RbZnSb (P63/mmc): theory against experiment

### Lattice constant c
| source | value | notes |
|---|---|---|
| expt. | 11.1 Å | single crystal, 100 K, single-crystal X-ray diffraction |
| r2SCAN | 11.28 Å | calculated |
| HSE06 | 11.34 Å | calculated |

### Lattice constant a
| source | value | notes |
|---|---|---|
| expt. | 4.547 Å | single crystal, 100 K, single-crystal X-ray diffraction |
| HSE06 | 4.572 Å | calculated |
| r2SCAN | 4.548 Å | calculated |